r²SCAN gives GaCdPdBa [R3m] a volume of 26.5 A^3/atom.

BEEF-vdW gives ordered CdS0.25Se0.5Te0.25 [Amm2] a Hill-averaged shear modulus GH of 13.59 GPa, a Young's modulus (Voigt–Reuss–Hill average) of 36.62 GPa, a Voigt-Reuss-Hill Poisson ratio ν_VRH of 0.348, a longitudinal sound speed in the polycrystalline material of 3.372 km/s, a vt (polycrystal) of 1.630 km/s and a Debye temperature from elastic constants of 173.3 K.

rVV10+SOC predicts that NiSn2F6 [P-3] has a harmonic average of the effective mass of holes over crystal directions of 2.971 mₑ, a largest single-site spin moment (m_max) of 1.666 Bohr magnetons and a maximum absolute local orbital moment of 0.147 Bohr magnetons.

SOGGA11-X predicts that wurtzite-derived Mg2PN3 (+0.5% uniaxial strain along [001]) has a calculated bandgap energy of 7.22 eV. Experiment gives unstrained Mg2PN3 (Cmc21) a band gap of 5.0 eV (powder, diffuse reflectance).